DFT results

crystal	symmetry	case	method	calculated E_g^dir [eV]	experiment
α-SnSe	-	-	SCAN	0.911	smallest direct gap = 1.05 eV (orthorhombic layered Pmcn, 300 K, polarised white-light reflection/transmission)
HfSnSi2O8	Immm	-	GW (G0W0@PBE)	4.602	-
AgAsO2	#5	+1.5% [001] uniaxial strain, lateral dimensions fixed	HSE06@PBE	3.895	-
SnPbSeTe	#31	at 1.5 GPa	B3LYP	1.510	-
MgZnSn2O6	R3	+2.4% biaxial strain in the (0001) plane	PBE+D3(BJ)	1.546	-
Ga2AlPAs2	#119	-3.6% biaxial (100) strain at constant perpendicular cell length	HSE06@PBE	1.810	-
ellisite (Tl3AsS3)	R3m	at 4 GPa	rSCAN	0.803	-
CuAu-I GaAlAs2	-	-	GW (G0W0@PBE)	1.350	-